Formula; Space group; Functional; Calculated band gap [eV]; expt.
ordered Na0.875Li0.125SrMnH6; Cm; DFT (r2SCAN); 0.65; -
Ag2CuSbSe4; I-4; r2SCAN+rVV10; 0.00; -
Ga15BN16; Im-3m; r2SCANh; 1.32; -
wolframite-type GaTaO4; -; DFT (r2SCAN); 4.09; band gap 4.61 eV (powder, diffuse reflectance)
Tl2Ba3O6; I4/mmm; hybrid DFT (HSE06); 0.09; -
Pb7In16TiO40; Fmm2; DFT (r2SCAN); 1.04; -
BiTeCl; P63mc; HSE06+D3; 1.71; band gap 0.7 eV (polar hexagonal layered, optical spectroscopy)
P4O8; C2/c; r2SCAN+rVV10; 4.58; -
BaPbGeO4; P212121; hybrid DFT (HSE06); 4.73; -
Ba12CuRu3O28; P1; hybrid DFT (HSE06); 0.44; -
Sr24MnHf3O32; Pm-3m; hybrid DFT (HSE06); 3.94; -
Sc2S3; Fddd; an optimally tuned hybrid; 2.37; band gap 2.8 eV